a learned potential, on a structure that the potential relaxed and DFT didn't gives hexagonal HfPt₂Be in P6₃/mmc, hexagonal a MLIP-relaxed volume (no DFT relaxation) of 15.42 A^3/atom, an E_f (MLIP energy and geometry, not DFT-relaxed) of -0.917 eV per atom and an energy relative to competing phases from a machine-learning potential, on a geometry optimized with the potential but not with DFT of 111 meV per atom.
r²SCAN gives TiIrGe in Pnma an enthalpy of formation of -0.78 eV per atom.
r²SCAN gives NbBr4 in C2/m a high-frequency dielectric constant ε∞ (r2SCAN) of 5.28.
r²SCAN gives orthorhombic La₂Be₃N₂ in Cmmm, orthorhombic a net magnetization of 0.00 μB per atom.
r²SCAN gives ZrFeBe2 in R-3m (no spin) an atomic volume of 12.0 A^3/atom.
HSE06 gives TlAlSi2S6 in P1 a calculated E_gap of 4.16 eV.
HSEsol predicts that orthorhombic Cs₂ZnBrCl₃ in P2₁2₁2₁, orthorhombic has an enthalpy of formation of -1.81 eV per atom.
HSE06 gives trigonal rubidium hexafluorosilicate in P3̄m1, trigonal a net magnetization of 0.00 μB per atom.
r²SCAN gives rhombohedral Cd₃Sb₅O₁₄ in R3̄m, rhombohedral a density ρ of 6.85 g/cc, an energy relative to the most stable decomposition products of 71 meV per atom, an E_coh per atom of 3.99 eV per atom and a DOS(EF) of 0.08 per eV per atom.
r²SCAN gives CaNpF6 in P-6m2 a density ρ of 6.59 g/cc, an energy relative to the most stable decomposition products of 121 meV per atom and an E_coh per atom of 5.46 eV per atom.
PBE predicts that triclinic MgVO₃ in P1̄, triclinic (treated as non-magnetic) has an atomic volume of 10.2 A^3/atom. When MgVO3 (Cmmm) is measured, the volume is 13.88 Å³/atom (diffraction).
HSE06 predicts that monoclinic Ba₃Ge₂O₇ in C2, monoclinic has a calculated direct band gap of 5.65 eV, a density ρ of 5.45 g/cc and an energy relative to the most stable decomposition products of 54 meV per atom.
r²SCAN predicts that hexagonal BOBr in P6₃/m, hexagonal has an atomic volume of 22.0 A^3/atom.
r²SCAN predicts that cubic Lu₃TlN in Pm3̄m, cubic has an atomic volume of 20.2 A^3/atom.
r²SCAN+U predicts that hexagonal rubidium nickel chloride in P6₃/mmc, hexagonal has a density ρ of 3.31 g/cc and an energy relative to the most stable decomposition products of -33 meV per atom.
r²SCAN0 predicts that cubic lithium chloride in Pa3̄, cubic has a calculated direct band gap of 8.02 eV, a density ρ of 1.84 g/cc and an energy relative to the most stable decomposition products of 62 meV per atom. Experimentally, LiCl (NaCl structure, Fm-3m) has a band gap of 9.4 eV. Experimentally, LiCl (cubic, Fm-3m) has a density of 2.07 g/cm³ (298 K).
HSE06 predicts that rhombohedral NaMg₄As₃ in R3̄m, rhombohedral has a calculated direct band gap of 1.66 eV.
HSE06 predicts that trigonal CuCoF₆ in P312, trigonal has a calculated direct band gap of 3.37 eV and a density ρ of 4.47 g/cc.
r²SCAN+rVV10 predicts that Rb2TlInSe4 in I-42m has a calculated E_gap of 1.69 eV.
HSE06 predicts that monoclinic cesium tetrafluoroarsenate(III) in P2₁, monoclinic has a calculated E_gap of 5.79 eV.
r²SCAN+rVV10 predicts that CsCoFeO4 in I-4 has a density ρ of 3.83 g/cc, an energy relative to the most stable decomposition products of 65 meV per atom and an E_coh per atom of 4.69 eV per atom.
r²SCAN gives monoclinic MnP₂O₇ in P2₁, monoclinic an atomic volume of 11.9 A^3/atom.
a study of an altermagnet's splitting in HSE06 (with PBEsol's k-mesh correction) predicts that tetragonal Mg₂Ni₄GeO₈ in I4/mmm, tetragonal (remark: from a coarse k-mesh) has a HSE06 mean altermagnetic band splitting of 0.053 eV.
r²SCAN predicts that hexagonal Si₅O₇(BO₃)₂ in P6̄, hexagonal has an enthalpy of formation of -2.87 eV per atom.
r²SCAN gives monoclinic Cs₃RbAl₄Cl₁₆ in Pm, monoclinic a calculated direct band gap of 6.20 eV.
r²SCAN gives A15 Nb3Ge in Pm-3n a density ρ of 8.56 g/cc, an energy relative to the most stable decomposition products of 50 meV per atom, an E_coh per atom of 6.13 eV per atom and a DOS(EF) of 1.34 per eV per atom. When Nb3Ge (Pm-3n) is measured, the density is 8.47 g/cm³ (β-W type, X-ray density).
r²SCAN+rVV10 predicts that orthorhombic MgThSe₃ in Pnma, orthorhombic has an enthalpy of formation of -1.79 eV per atom.
HSE06 predicts that trigonal BaMgO₂ in P3₁21, trigonal has an atomic volume of 16.9 A^3/atom.
r²SCAN+U (U by linear response) gives monoclinic RbCuCoF₆ in Cc, monoclinic (element: Co) a r2SCAN+U band gap (own U, no V) of 3.32 eV.
DD-r²SCANH with spin-orbit coupling gives vacancy-ordered double perovskite cesium hafnium bromide an energy by which the lowest direct gap exceeds the band gap with the DD-r2SCANH functional of 0.00 eV.
r²SCAN gives monoclinic BaSr₃SiI₄ in C2/m, monoclinic a density ρ of 3.93 g/cc, an energy relative to the most stable decomposition products of 40 meV per atom and an E_coh per atom of 3.40 eV per atom.
r²SCAN+rVV10 gives rhombohedral Pt₂AgAu in R3̄m, rhombohedral an enthalpy of formation of -0.03 eV per atom.